Simulation summary

When monoclinic HfPt2Se3S2Te in Cm, #8 is calculated with PBE+D3(BJ), the mixing energy relative to HfPt2Se5Te and HfPt2S5Te in the Cm structure is -6.804 meV per atom.
When a neutral palladium vacancy in monoclinic PdNi3Ge2Si2 in Pm, #6 (32-atom cell, from the pure elements) is calculated with DFT (r2SCAN) (remark: doubtful: it includes the strain energy of another functional's geometry), the defect formation energy is 1.90 eV.
We ran PET-OMat-S (machine-learned potential) on CoWP in Pnma and found that its E_f is -0.45 eV/atom.
Measurements on the (110) surface of ZnS (F-43m) find an ionisation energy of 7.5 eV ((110) face, photoemission). When the (110) surface of zinc-blende ZnS in F-43m (3.8 Å film) is calculated with RPBE, the VBM depth below vacuum is 6.07 eV.
When the (001) surface plane of monoclinic Co3Ni2 in C2/m, #12 (7.7 Å film) is calculated with DFT-PBEsol, the density of states N(E) averaged over approximately EF ± 0.2 eV is 1.299 states/eV per atom, the spin polarisation in the vicinity of the Fermi level is -72.95 % and the maximum site-projected spin moment is 1.844 μB.
We ran PET-OMat-S (machine-learned potential) on ZnNi2O4 in Fd-3m and found that its mean atomic volume is 10.3 A^3/atom.
We ran HSEsol on a neutral Zn vacancy in ZnFe2HfO6 in R3 (40-atom cell) and found that its calculated largest energy gap near the Fermi level is 1.731 eV, its calculated energy separation between the highest filled and lowest empty states is 1.731 eV, its net spin magnetization integrated over the cell is 2 μB and its maximum site-projected spin moment is 3.978 μB.
As measured, bulk CaSe (NaCl type, Fm-3m) has a band gap of 3.85 eV (single crystal, 2 K, indirect, X conduction band to Gamma valence band). We ran HSE06@PBE on the (001) surface of rock-salt CaSe in Fm-3m (8.8 Å film) and found that its calculated energy band gap is 3.34 eV.
We ran DFT-PBE on tetragonal In2GaN3 in I-4m2, #119 and found that its mean atomic volume is 14.6 A^3/atom.
When a neutral indium vacancy in cubic InN in F-43m, #216 (32-atom cell) is calculated with DFT-PBE, the calculated energy separation between the highest filled and lowest empty states is 0.000 eV.
When monoclinic CsRbLa2Si8 in C2, #5 is calculated with PET-OMat-S (machine-learned potential), the E_f is -0.12 eV/atom.
We ran DFT (r2SCAN) on orthorhombic Ba2Ca2TiRuO8 in Amm2, #38 and found that its density of states N(E) averaged over approximately EF ± 0.4 eV is 0.148 states/eV per atom, its spin polarisation in the vicinity of the Fermi level is -95.42 % and its maximum site-projected spin moment is 1.081 μB.
When the (010) surface plane of orthorhombic MnCoP in Pnma, #62 (6.8 Å film) is calculated with DFT (r2SCAN), the magnetic moment per atom is 1.22 Bohr magnetons per atom.
We ran r2SCAN+rVV10 on the (110) surface plane of tetragonal Ru2PtNi2Al5 in P4/mmm, #123 (6.4 Å film) (remark: doubtful: it includes the strain energy of another functional's geometry) and found that its specific surface energy is 2.08 J/m2.
We ran PBE+D3 on a freestanding sheet of monoclinic Mg2ClBr3 in P2/m, #10 (1 layer) and found that its calculated energy band gap is 4.98 eV.
We ran DFT-PBEsol on the (010) surface of Cd2SnO4 in Pbam (5.0 Å film) and found that its specific surface energy is 0.93 J/m2.
When a neutral magnesium vacancy in cubic MgAg2Cd in Fm-3m, #225 (32-atom cell, from the pure elements) is calculated with r2SCAN+rVV10 (remark: doubtful: it includes the strain energy of another functional's geometry), the defect formation energy is 1.50 eV.
In the lab, CdTe (F-43m) shows a volume of 34.01 Å³/atom (diffraction). We ran DFT (r2SCAN) on cubic CdTe and found that its mean atomic volume is 34.9 A^3/atom.
When Cu substituting for Ni (site 4 of 5) in Fe8CoNi7 in P2/m (14.3% Cu) is calculated with DFT-PBEsol, the a is 4.314 angstrom, the unit-cell parameter b is 4.950 angstrom, the c-axis length is 8.215 angstrom, the average bond length at the dopant site (12 nearest neighbors) is 2.488 angstrom and the relative change in volume per atom is 0.607 %.
When iron on the tungsten site (site 1 of 2) in rhombohedral Zr2W2C3 in R3m, #160 (1 in 8) is calculated with DFT (r2SCAN), the density of states N(E) averaged over approximately EF ± 0.4 eV is 0.356 states/eV per atom, the spin polarisation in the vicinity of the Fermi level is -7.23 %, the net spin magnetization integrated over the cell is 2.715 μB and the maximum site-projected spin moment is 2.559 μB.
When In9Al2GaAs12 in Cm is calculated with PBE+D3(BJ) (remark: doubtful: the cell isn't fully relaxed), the E_f is -0.20 eV/atom.
When the (100) surface plane of monoclinic CoPd3Ni2 in C2/m, #12 (6.4 Å film) is calculated with PET-OMat-S (machine-learned potential), the specific surface energy is 1.41 J/m2.
We ran DFT (r2SCAN) on the (110) surface plane of tetragonal Li3Cl2I in I4/mmm, #139 (13.7 Å film) (remark: doubtful) and found that its electron affinity (EA) is 1.00 eV.
When BiSbTe3 in P2/m is calculated with PET-MAD-S 1.6+D3(BJ) (machine-learned potential), the mean atomic volume is 34.0 A^3/atom.
When a sheet of MgCdCl4 in C2/m (2 layers) is calculated with PBE+D3(BJ), the energy of cleavage is 0.20 J/m2.
When the (100) surface of ZrSiS in P4/nmm (5.3 Å film) is calculated with DFT-PBE, the E_vac − EF is 4.34 eV.
We ran DFT-PBE on a (101) slab of BaMn2P2 (about 11 Å thick) and found that its magnetic moment per atom is 0.75 Bohr magnetons per atom.
When a freestanding sheet of monoclinic ZrSn2S6 in C2/m, #12 (1 layer) is calculated with HSE06@PBE, the electron affinity (EA) is 5.31 eV.
We ran rev-vdW-DF2 on a neutral tungsten antisite on the selenium site in hexagonal WMoS2Se2 in P-6m2, #187 (24-atom cell, from the pure elements) and found that its defect formation energy is 5.68 eV.
When BaSrCa8 in P4/m is calculated with PET-OMAD-S (machine-learned potential), the E_f is 0.01 eV/atom.
When the (11-20) surface plane of rhombohedral ZrSiC2 in R3m, #160 (8.3 Å film) is calculated with DFT-PBE, the electron affinity (EA) is 2.92 eV.
We ran PBE+D3(BJ) on a freestanding sheet of monoclinic ScSbTe3 in P2/m, #10 (2 layers) and found that its VBM depth below vacuum is 5.16 eV.